Calculated properties

Calculations on CaB2S4 (I4/m) with rVV10 yield a calculated direct band gap of 2.716 eV.

Calculations on MgCdZnHgTe4 (Pmm2) (-2% uniaxial strain along [010]) with HSE12s yield a calculated direct band gap of 1.461 eV.

Calculations on InGaS$_3$ (R3m, no. 160) with rev-vdW-DF2 yield a calculated direct band gap of 0.602 eV. As measured, InGaS3 (P61) has a band gap of 2.73 eV (imaging spectroscopic ellipsometry).

Calculations on Hg$_7$O$_3$Cl$_2$ (Pbcm, no. 57) (+2% biaxial strain in the (001) plane, other dimensions held) with hybrid DFT (HSE06) yield a calculated direct band gap of 1.926 eV, an energy difference ΔE with respect to the unstrained lattice of 5.204 meV atom⁻¹ and a mean biaxial stress (tension positive) of 1.711 GPa.

Calculations on 15R-zinc sulfide (R3m, no. 160) (+0.75% uniaxial strain along [0001]) with hybrid DFT (HSE06) yield a calculated direct band gap of 3.299 eV, a hole eff. mass (directional harmonic avg.) of 0.486 m_0, an energy difference ΔE with respect to the unstrained lattice of 0.382 meV atom⁻¹ and a uniaxial tensile stress (negative in compression) of 0.819 GPa. Experiment gives ZnS (sphalerite, F-43m) a band gap of 3.8 eV (p-type). Experiment gives unstrained ZnS (phase not stated) a hole mass of 0.57 m_e (weighted average).

With r²SCAN0, we obtain for chalcopyrite zinc germanium arsenide (I$\bar{4}$2d, no. 122) (+2.4% uniaxial strain along [100], other dimensions held) a calculated direct band gap of 1.600 eV. When unstrained ZnGeAs2 (I-42d) is measured, the band gap is 1.15 eV.

With B3LYP, we obtain for BiAs$_3$Se$_6$ (P2$_1$/m, no. 11) (+1.5% biaxial strain in the (001) plane) a calculated direct band gap of 1.703 eV.

With DFT (LDA), we obtain for CS2 (Cmce) (at 4 GPa) a calculated direct band gap of 1.602 eV.

With HISS, we obtain for fcc argon a calculated direct band gap of 11.06 eV. When it is measured, the band gap is 14.2 eV (exciton series limit in absorption and reflection).

With TPSSh, we obtain for C$_8$H$_6$Se$_2$ (P2$_1$/c, no. 14) a calculated direct band gap of 3.104 eV.

With HSE06+D3, we obtain for Bi$_3$SbS$_2$Te$_4$ (R3m, no. 160) (-3.6% biaxial strain in the (0001) plane, other dimensions held) a calculated direct band gap of 1.086 eV and a mean biaxial stress (tension positive) of -4.184 GPa.

Calculations on Sc2BiSbSe6 (Cm) (+3% shear strain between [001] and [010]) with rVV10 yield a calculated direct band gap of 0.830 eV.